| formula | space group | system | method | remark | volume per atom [Å^3/atom] | experiment |
|---|---|---|---|---|---|---|
| Sc3Sn2N4 | R-3m | - | N12 | - | 16 | - |
| In2LaNaI6 | R3 | - | DFT (PBEsol) | - | 43 | - |
| AlGaZnS4 | I-4 | external pressure of 2 GPa | CHGNet 0.3.0 (machine-learned potential) | - | 21 | - |
| PbZn7O8 | P3m1 | - | DFT (r2SCAN) | - | 13 | - |
| HfGeSe | P4/nmm | - | DFT (r2SCAN) | - | 19 | volume = 18.61 Å³/atom (diffraction) |
| Co2B | I4/mcm | - | DFT (r2SCAN) | doubtful | 9 | volume = 8.85 Å³/atom (diffraction) |
| NbPdAg | I4mm | - | rMS-RPBEl | - | 16 | - |
| CuPtBa2Sb2 | P-6m2 | - | DFT (PBEsol) | - | 29 | - |
| Ru5NiSi6 | C2/m | +1% uniaxial strain along [010] | DFT (PBEsol) | - | 12 | - |
| ordered Ge0.5Si3.5C | R3m | - | SevenNet-0 (machine-learned potential) | - | 16 | - |
| Ti2W3Si2C7 | R3m | external pressure of 3 GPa | DFT (r2SCAN) | - | 12 | - |
| Sn3S5Te | P31m | - | PET-MAD-S 1.6+D3(BJ) (machine-learned potential) | - | 25 | - |
| RhCaP | P4_2/mmc | - | DFT (r2SCAN) | - | 23 | - |
| USn3 | Pm-3m | - | hybrid DFT (HSE06) | not the ground state; doubtful | 26 | volume = 24.38 Å³/atom (diffraction) |
| SnZr3 | I-4 | - | BEEF-vdW | - | 24 | SnZr3 (Pm-3n): volume = 22.31 Å³/atom (diffraction) |
| ZnSc2 | I4/mmm | - | AM05 | - | 20 | - |